Calculated properties

| Crystal | Symmetry | Case | Functional | Remark | Result | expt. |
|---|---|---|---|---|---|---|
| AlB2N3 | C2/m | under 2 GPa pressure | r2SCAN+rVV10 | - | cell volume per atom 9.8 Å³/atom | - |
| rock-salt InSb | Fm-3m | - | PBE | - | cell volume per atom 28.7 Å³/atom | InSb (F-43m): volume = 34.12 Å³/atom (diffraction) |
| BAl2AsSb2 | P3m1 | - | MS2 | - | electron effective mass m* 0.17 m_0 | - |
| ZrTiSe4 | - | sheet, +0.8% biaxial strain in its plane | PET-OMat-S (machine-learned potential) | without LO-TO splitting | ω_max(Γ) 270 1/cm | - |
| RhCoCuNi | C2 | - | SevenNet-0 (machine-learned potential) | - | cell volume per atom 12.1 Å³/atom | - |
| InSbSeTe2 | Imm2 | - | PBEsol | - | near-Fermi-level density of states (DOS, window half-width ≈ 0.2 eV) 0.468 states/eV per atom | - |
| RuCo2Ni2Si10 | I4mm | biaxially strained by -1.5% in the (001) plane | PBEsol | - | near-Fermi-level density of states (DOS, window half-width ≈ 0.4 eV) 0.283 states/eV per atom; energy relative to the unstrained structure 3.362 meV atom⁻¹; half-trace of the in-plane stress tensor (compression negative) -2.760 GPa | - |
| GaAl3As3Sb | Pmm2 | - | PBEsol | - | hole conductivity effective mass (directional harmonic mean) 0.171 m_0; G_H 36.53 GPa; Hill-averaged Young's modulus 92.49 GPa; Voigt-Reuss-Hill Poisson ratio ν_VRH 0.266; Vickers hardness (empirical model) 5.516 GPa | - |
| Ga2AlSb3 | Imm2 | biaxially strained by +3.6% in the (001) plane | rSCAN | doubtful: the gap is so narrow that the bands may be crossed or inverted | calculated E_g (direct) 0.067 eV | - |
| wurtzite InP | P63mc | - | GFN1-xTB (tight binding) | - | G_H 25.50 GPa; Hill-averaged Young's modulus 67.96 GPa; elastic stiffness constant C11 103.4 GPa; elastic stiffness constant C12 52.00 GPa; elastic stiffness constant C13 43.20 GPa; elastic stiffness constant C33 126.6 GPa | InP (F-43m): shear modulus = 33 GPa, Young's modulus = 89 GPa |
| TmDyFe4Ni6 | Pmmm | - | PBE | - | cell volume per atom 13.9 Å³/atom | - |
| CuAu-ordered InGaP2 | P-4m2 | - | HSE06@PBE | - | calculated bandgap 1.75 eV | InGaP2 (phase not stated): band gap = 1.8 eV |
| KCrSSe | R3m | - | PET-OMat-S (machine-learned potential) | - | E_form -0.88 eV per atom | - |
| WGe2 | I4/mmm | - | PW91 | - | calculated bandgap 0.00 eV | - |
| ThHf2O6 | C2/c | on the lattice of ThTi2O6 | PBEsol | - | static relative permittivity 19.1 | - |
| Sr2BiTaO6 | P21/c | - | PBEsol | - | cell volume per atom 14.6 Å³/atom | - |
| Zn8S7Te | P3m1 | +2.4% uniaxial strain along [11-20], other dimensions held | PBEsol | - | mean nearest-neighbour distance 2.347 Å; minimum distance from Zn to its nearest neighbors 2.304 Å; distance from zinc to the furthest atom in its first coordination sphere 2.629 Å | - |
| Ti11VO24 | Pmm2 | - | r2SCAN | doubtful: it includes the strain energy of another functional's geometry | E_form -3.19 eV per atom | - |
| HfTi2N2O | I4mm | -4.5% biaxial strain in the (001) plane | PBE | - | near-Fermi-level density of states (DOS, window half-width ≈ 0.2 eV) 0.343 states/eV per atom | - |
| Al3GaO6 | R-3 | biaxially strained by +1% in the (0001) plane | PBEsol | - | calculated E_g (direct) 4.639 eV | Al3GaO6 (alloy, R-3c): band gap = 7.88 eV (film, XPS energy-loss onset) |
| SnSi2 | P3m1 | - | PBEsol | - | E_form 0.14 eV per atom | - |
| LaBi2AlO6 | R3 | - | PBE | - | calculated E_g (direct) 2.880 eV | - |
| GeSb2Se2Te2 | - | 2D form, biaxially strained in plane by +3.6% | LDA | doubtful | ionisation energy 6.18 eV | - |
| LaCd2 | P6/mmm | - | SCAN | doubtful: it includes the strain energy of another functional's geometry | E_form -0.46 eV per atom | - |